DFT results

According to Boltzmann equation in the hybrid HSE06, with Cr's mass set to 27, FeCrO3 (R3c) (temperature: 300, mass of: Cr, mass: 27.0) has an average fractional linewidth Γ/ω at room temperature from the HSE06 phonon BTE with a fictitious mass for one atomic species of 1.01 %, a wave-like tunneling fraction of κL at room temperature from the HSE06 Boltzmann transport equation with one element's atomic mass altered of 1.90 %, a HSE06-BTE ratio of four-phonon to total scattering for heat-conducting modes at room temperature, with the mass of one atomic species altered of 3.4 % and a median mean free path for heat conduction at room temperature from the phonon Boltzmann equation with HSE06 and a modified mass for one element of 88.0 nm. According to r²SCAN, Li2O2 (Pbca) has a volume per atom of 8.6 A^3/atom. Experimentally, Li2O2 (P63/mmc) has a volume of 8.47 Å³/atom (diffraction). At the G₀W₀@r²SCAN level, Ag3Sn (Fm-3m) shows an inelastic lifetime τ of 2 eV electrons in the G0W0 approximation of 21.0 fs, an electron IMFP at 2 eV (G0W0) of 21.0 nm, an electron IMFP at 5 eV (G0W0) of 4.4 nm, a τh at 2 eV (G₀W₀) of 13.5 fs and a hot-hole inelastic mean free path λh at 2 eV from one-shot GW of 13.9 nm. At the r²SCAN+rVV10 level, HgGe3Si4As2 (P-3m1) shows an energy relative to the most stable decomposition products of 63 meV per atom and an atomization energy per atom of 3.81 eV/atom. According to r²SCAN, TiNiSi-type MnCoGe(201) surface has a specific surface energy of 1.58 J m⁻². At the r²SCAN level, Tb8P2Se7 (P-31m) shows a reflectance difference between polarizations at 555 nm of 1 points. According to derived from AMSET without the carriers' screening of phonons (r²SCAN's bands fitted to HSE06's, with spin-orbit coupling), and from the phonons' Boltzmann equation (r²SCAN+U), Ni2In2O7 (Fd-3m) (temperature: 300) has a maximum n-type thermoelectric figure of merit at 900 K (κL scaled from 300 K) of 0.45. At the r²SCAN level, Bi2Ta3S6 (P63/mcm) shows an elastic shear modulus of 29 GPa and a Young's modulus of elasticity of 76 GPa. At the HSE level, Ni5O4S (P63/mmc) shows a calculated minimum direct band gap of 3.27 eV. According to r²SCAN+U, LiFe2Ga2RhO8(110) surface (P4_32_12) has an ionization energy of 5.82 eV. At the r²SCAN level, HfGeBr4Cl2 (Cm) shows an elastic shear modulus of 2 GPa and a Young's modulus of elasticity of 5 GPa. At the a learned potential, on a structure that the potential relaxed and DFT didn't level, YSnTe3 (Cmc2_1) shows a MLIP-relaxed volume (no DFT relaxation) of 34.74 A^3/atom, a MLFF formation energy E_form of the MLFF-optimised structure without DFT re-optimisation of -0.893 eV/atom and a ML-potential decomposition energy (negative if stable, structure relaxed by the potential and not by DFT) of 80 meV per atom.